{"formula": "CClN", "sg": "Pmmn, orthorhombic", "xc": "HISS", "theoretical band-gap energy [eV]": 8.18}
{"formula": "rocksalt titanium mononitride", "sg": "Fm-3m, cubic", "case": "+2.4% biaxial strain parallel to (111), zero out-of-plane strain", "xc": "r2SCAN", "electron-phonon resistivity at 300 K [μΩ·cm]": 22.2, "experimental value": "unstrained TiN (Fm-3m): resistivity = 22 μΩ cm (298 K)"}
{"formula": "Mg2AgGaTe4", "sg": "I-42m, tetragonal", "xc": "AM05", "E_form [eV atom⁻¹]": -0.48}
{"formula": "ordered HgS0.2Te0.8", "sg": "R3m, rhombohedral", "xc": "r2SCAN", "mean density of states in a window of roughly ±0.2 eV centred on EF [states/eV per atom]": 0.053}
{"formula": "InAl3Sb4", "sg": "I-42m", "case": "+1% biaxial strain in the (100) plane", "xc": "PET-OMAD-S (machine-learned potential)", "E_strain [meV atom⁻¹]": 1.284, "mean in-plane stress (negative in compression) [GPa]": 0.673}
{"formula": "Zr8AgAuIn2", "sg": "C2/m, monoclinic", "xc": "MACE-MPA-0 (machine-learned potential)", "E_form [eV atom⁻¹]": -0.24}
{"formula": "Ag2PbGeCl6", "sg": "R3, rhombohedral", "xc": "PBEsol", "softest optical mode frequency at q = 0 (negative if unstable) [cm-1]": 29.51, "one-third of the trace of the high-frequency dielectric tensor": 4.776, "directionally averaged long-wavelength refractive index": 2.185}
{"formula": "ordered Mg0.4Cd0.2Zn0.4O", "sg": "R-3m, rhombohedral", "case": "+0.75% axial strain in the [1-100] direction", "xc": "PBEsol", "softest optical mode frequency at q = 0 (negative if unstable) [cm-1]": 71.97}
{"formula": "delafossite PtCoO2", "case": "biaxial ε∥ = -1.2%, (0001) plane", "xc": "r2SCAN", "theoretical band-gap energy [eV]": 0.00, "experimental value": "unstrained PtCoO2 (delafossite 3R, R-3m): band gap = 0 eV (metallic, no gap)"}
{"formula": "NaIn3P2Te2", "sg": "P-4m2, tetragonal", "xc": "PET-MAD-S 1.6 (machine-learned potential)", "remark": "without LO-TO splitting", "highest optical phonon frequency at Γ [cm-1]": 307}
{"formula": "zincblende zinc(II) sulfide", "sg": "F-43m, cubic", "case": "biaxial ε∥ = -0.5%, (111) plane", "xc": "SCAN", "theoretical min. direct gap [eV]": 2.666, "experimental value": "unstrained ZnS (sphalerite, F-43m): band gap = 3.54 eV (298 K)"}
{"formula": "stannite Ag2CoSnS4", "case": "+1.6% biaxial strain parallel to (100), zero out-of-plane strain", "xc": "HSE06", "net magnetic moment μ [μ_B/atom]": 0.00}
{"formula": "AlTaW4", "sg": "Cmmm, orthorhombic", "xc": "HSE06", "remark": "without LO-TO splitting", "highest optical phonon frequency at Γ [cm-1]": 311}
{"formula": "CaZn7O8", "sg": "P3m1", "case": "+2.25% biaxial strain in the (10-10) plane", "xc": "PBE0", "theoretical min. direct gap [eV]": 3.373}
{"formula": "Hf3Co4Zn", "sg": "R-3m", "xc": "MACE-MPA-0 (machine-learned potential)", "E_form [eV atom⁻¹]": -0.38}
{"formula": "ordered CsCo2Se1.5S0.5", "sg": "Amm2, orthorhombic", "xc": "SevenNet-l3i5 (machine-learned potential)", "E_form [eV atom⁻¹]": -0.53}
{"formula": "LuAu4", "sg": "I4/mmm", "xc": "r2SCAN", "mean density of states in a window of roughly ±0.2 eV centred on EF [states/eV per atom]": 0.355, "Voigt–Reuss–Hill shear modulus [GPa]": 29.61, "E_Hill [GPa]": 82.28, "second-order elastic constant C11 [GPa]": 149.0, "second-order elastic constant C12 [GPa]": 111.2, "second-order elastic constant C13 [GPa]": 107.1}
{"formula": "Ca2PdGe", "sg": "Amm2, orthorhombic", "xc": "r2SCAN", "electron-phonon resistivity at 300 K [μΩ·cm]": 51.4}
{"formula": "magnesium germanium nitride (MgGeN2)", "sg": "R-3m, rhombohedral", "xc": "HSE06", "theoretical band-gap energy [eV]": 3.76, "experimental value": "MgGeN2 (Pna21): band gap = 4.28 eV (film, optical transmittance)"}
{"formula": "ordered Al0.25In0.75Te", "sg": "Pm-3m, cubic", "xc": "LDA", "softest optical mode frequency at q = 0 (negative if unstable) [cm-1]": 35.47}
{"formula": "Ca2Co3Au", "sg": "R-3m, rhombohedral", "xc": "v2-sregTM", "theoretical band-gap energy [eV]": 0.00}
{"formula": "MnNiPdS6", "sg": "P312, trigonal", "xc": "r2SCAN+rVV10", "remark": "not the ground state", "net magnetic moment μ [μ_B/atom]": 0.33}
{"formula": "HfZrZnIn", "sg": "I4/mmm, tetragonal", "xc": "HSE06", "K0 [GPa]": 103}
{"formula": "ordered In0.2Al0.8P0.6As0.4", "sg": "Imm2, orthorhombic", "case": "-3.6% biaxial strain parallel to (001), zero out-of-plane strain", "xc": "HSE06", "softest optical mode frequency at q = 0 (negative if unstable) [cm-1]": 62.74}